formula  space group  system  method  remark  calculated smallest direct gap [eV]  experiment
YSc3InN5  Imm2  at 10 GPa  PBEsol  -  0.727  -
Ge3Hf3N8  Cc  -  HSE06  -  3.521  -
Rb2CuSbCl6  P-3m1  at 6 GPa  HSE06+D3(BJ)  -  3.230  -
zinc-blende indium monophosphide  F-43m  -  HSE06  -  1.070  band gap = 1.34 eV (zincblende, 298 K, direct)
Na3AlCSe  Ima2  -1% biaxial strain in the (001) plane  HSE06@PBE  -  1.713  -
MgZnF4  I41/amd  at 2.5 GPa  GLLB-SC  -  8.099  -
rock-salt scandium(III) nitride  Fm-3m  -  r2SCAN  -  1.279  smallest direct gap = 2.1 eV (rock-salt)
rock-salt indium mononitride  Fm-3m  on the lattice of ZrN  PBE  -  1.267  unstrained InN (P63mc): band gap = 0.7 eV (300 K, direct)
KLaZrTiO6  I-4  +1.5% biaxial strain in the (001) plane  LDA  -  2.449  -
wurtzite magnesium telluride  P63mc  +1.5% biaxial strain in the (10-10) plane  r2SCAN+SOC  -  2.657  unstrained MgTe (β, wurtzite, P63mc): band gap = 3.49 eV (direct)
cubic perovskite lead metastannate  -  -  PBEsol  -  2.040  PbSnO3 (Fd-3m): band gap = 2.8 eV (powder, UV-vis diffuse reflectance)
GeSi3C4  Cm  +3% shear strain between [001] and [010]  r2SCAN  -  3.079  -
TlGaSSe  P3m1  -  PBEsol0  doubtful: the step to a band edge, which was taken from another method's bands, may not hold here  1.341  -
Cd2WMoO8  P2  +2.4% uniaxial strain along [001], other dimensions held  HSE06  -  3.900  -
HfGe2Si3N8  Cm  +2.4% uniaxial strain along [001]  PBE  -  1.432  -
WMoTe4  P-6m2  -  r2SCAN+rVV10  -  0.967  -